Simulation summary

Crystal & Symmetry & Case & experiment & Theory & Lattice contribution to the c-axis thermal conductivity at 300 K from Boltzmann transport theory at the r2SCAN level [W/m·K] \\
\hline
K$_2$Ba$_3$Ta$_2$W$_2$O$_{15}$ & P$\bar{3}$m1 & temperature: 300 & - & DFT (r2SCAN) & 0.99 \\
LiAlO$_2$ & Pnma & temperature: 300, grain: 20 & LiAlO2 (P41212): thermal conductivity = 13.5 W/(m K) (300 K, experimental value quoted from Ortiz et al.) & r²SCAN+rVV10 & 14.28 \\